Computed values

crystal & space group & case & functional & remark & result & expt. \\
\hline
rhombohedral ScHI2 & R3m, No. 160 & under +1.5% shear between [1-100] and [0001] & PET-OMat-S+D3(BJ) (machine-learned potential) & - & energy relative to the unstrained cell 0.089 meV/atom; shear stress 0.072 GPa & - \\
rhombohedral BaLi4Sb2 & R-3m, No. 166 & - & HSE03 & - & calculated smallest direct gap 1.524 eV; median energy of the optical transitions 3.721 eV & - \\
tetragonal S & I4/mmm, No. 139 & under 3 GPa & optB88-vdW & - & volume 21 Å³/atom & S (Fddd) at ambient pressure: volume = 25.32 Å³/atom (diffraction) \\
tetragonal MgMnCu4Cd2 & P4/mmm, No. 123 & - & SCAN & doubtful: it includes the strain energy of another functional's geometry & formation energy 0.0 eV/atom & - \\
monoclinic C8H18As2O4 & C2/m, No. 12 & - & HSE06+D3 & - & longest distance from As to its first shell of neighbours 1.516 Å & - \\
Ag7Cu3 & C2/m & at 4 GPa & MACE-MPA-0 (machine-learned potential) & - & volume 16 Å³/atom & - \\
orthorhombic C4H10N2O2 & Pnma, No. 62 & (100) plane strained biaxially by +1.6%, remaining dimensions unchanged & revPBE0 & - & calculated band gap 6.9 eV & - \\
trigonal Tl2PuCl6 & P-3m1, No. 164 & - & DFT-HSE06 & - & volume 33 Å³/atom & - \\